Calculated properties

[r²SCAN] orthorhombic HoScOs (102) in Pnma, #62: surface energy = 1.3 J/m2
[r²SCAN with spin-orbit coupling] orthorhombic Y2AuSn in Amm2, #38: mean spin splitting at the Fermi level in r2SCAN = 116 meV
[r²SCAN] hexagonal La2NI in P6_3/mmc, #194: volume = 25 Å³/atom
[r²SCAN+rVV10] In7GaAs8 in F-43m: shear modulus = 30 GPa, Young's modulus = 77 GPa
[r²SCAN] rhombohedral Ge2Se3 in R-3m, #166: volume = 23 Å³/atom
[Boltzmann equation in the hybrid HSE06, with Mg's mass set to 65.4] MgZn3S4 in P-43m, temperature: 300, mass of: Mg, mass: 65.4: share of the lattice thermal conductivity that is tunnelling between modes at 300 K by the Boltzmann equation in HSE06, with one element's mass changed = 1.11 %, share of the heat-carrying phonons' scattering that is by four-phonon collisions at 300 K by the Boltzmann equation in HSE06, with one element's mass changed = 17.2 %, free path beyond which half of the heat is carried at 300 K by the Boltzmann equation in HSE06, with one element's mass changed = 297.6 nm, lattice thermal conductivity along a at 300 K by the Boltzmann equation in HSE06, with one element's mass changed = 27.99 W/(m K), lattice thermal conductivity along b at 300 K by the Boltzmann equation in HSE06, with one element's mass changed = 27.99 W/(m K), lattice thermal conductivity along c at 300 K by the Boltzmann equation in HSE06, with one element's mass changed = 27.99 W/(m K)
[Meep, on r²SCAN] SrPd3Ga2 in P6/mmm: wire-grid extinction ratio at 248 nm = 19.4 dB, wire-grid transmittance at 248 nm = 42 %
[isotropic Eliashberg theory in r²SCAN] orthorhombic V3TcB4 in Pmm2, #25: superconducting temperature by isotropic Eliashberg theory = 0.6 K
[r²SCAN] orthorhombic Y2ThNi in Pnma, #62: largest atomic moment = 0.09 μB, magnetisation = 0.09 T, size of the spin polarisation at Fermi level = 15 %
[r²SCAN] tetragonal Zr2NbGe2 in P4/mbm, #127: shear modulus = 97 GPa, Young's modulus = 239 GPa
[HSE] orthorhombic KGe3As3 in Pnma, #62: calculated band gap = 1.2 eV
[r²SCAN] orthorhombic SrMg4Ni (102) in Pmma, #51, without spin polarization: work function = 3.1 eV
[r²SCAN+U] monoclinic Li3Cr2VO6 in C2/m, #12 (remark: the magnetic order is undecided): largest atomic moment = 2.42 μB, magnetisation = 0.44 T
[r²SCAN] trigonal lanthanum oxytelluride in P-3m1, #164: electronic permittivity = 5.88, lowest optical vibration at Γ = 100 cm⁻¹, highest vibration at Γ, with the longitudinal shift = 530 cm⁻¹
[Boltzmann equation in r²SCAN] tetragonal barium triselenide in P-42_1m, #113: share of the lattice thermal conductivity that is tunnelling between modes at 300 K by the Boltzmann equation in r2SCAN = 9.12 %, ratio of the best direction's lattice thermal conductivity to the worst's at 300 K by the Boltzmann equation in r2SCAN = 1.11, lattice thermal conductivity in its worst direction at 300 K by the Boltzmann equation in r2SCAN = 0.96 W/(m K), mean width of the phonons, as a share of their frequency, at 300 K by the Boltzmann equation in r2SCAN = 3.59 %, mean lattice thermal conductivity in r2SCAN at 300 K = 1.02 W/(m K); vs experiment: thermal conductivity = 1.07 W/(m K) (polycrystal, 295 K, total thermal conductivity of a semiconductor)
[phonons alone in PBEsol, with the spins held in order, at 300 K] orthorhombic MnAu5 in Pmmn, #59: phonon-limited mean free path of electrons at 300 K = 13.5 nm, phonon-limited resistivity at 300 K = 15.33 μΩ cm